DFT results

When trigonal Al2TaC3 [P-3m1] is calculated with HSE06 hybrid DFT, the V/N is 10.2 A^3/atom. We ran DFT (PBEsol) on tetragonal Zn4Sb2IBr [I-4] and found that its V/N is 28.9 A^3/atom. We ran HSE06 hybrid DFT on trigonal Ta8SiC3 [P-3m1] and found that its V/N is 14.7 A^3/atom. We ran PET-OMAD-S (machine-learned potential) on tetragonal Ti2Se [P4/nmm] and found that its V/N is 17.6 A^3/atom. Experiment gives Ti2Se (Pnnm) a volume of 16.46 Å³/atom (diffraction). When rhombohedral InGa2BAs4 [R3m] ((0001) in-plane biaxial strain of -0.8%) is calculated with PET-MAD-S 1.6 (machine-learned potential), the V/N is 21.5 A^3/atom. When trigonal Y3SbBi2 [P-3m1] is calculated with DFT-LDA, the V/N is 28.9 A^3/atom. When hexagonal SrPd2In [P6_3/mmc] (-0.5% axial strain in the [11-20] direction) is calculated with HSE06 hybrid DFT, the V/N is 23.9 A^3/atom. When Nb2GaC MAX phase [P63/mmc] (-0.75% biaxial strain in the (0001) plane) is calculated with HISS, the V/N is 14.0 A^3/atom. We ran DFT (PBEsol) on cubic SrLaNi4 [F-43m] and found that its V/N is 15.8 A^3/atom. When monoclinic BiSbTe2I2 [Pm] is calculated with HSE06+D3(BJ), the V/N is 34.7 A^3/atom. We ran rev-vdW-DF2 on Ru3Zn [Pmmm] and found that its V/N is 13.6 A^3/atom. When ZrSi2C3 [Imm2] (+1.5% uniaxial strain along [010]) is calculated with vdW-DF, the V/N is 12.8 A^3/atom.